When unstrained K2S (Fm-3m) is measured, the volume is 33.65 Å³/atom (diffraction). We ran DFT-PBEsol on K2S (No. 225) (+2% strain applied along the [111] axis) and found that its volume is 33.3 Å³/atom.

When Ag2AuPd (No. 187) is calculated with DFT-PBEsol, the energy of formation is -0.04 eV/atom.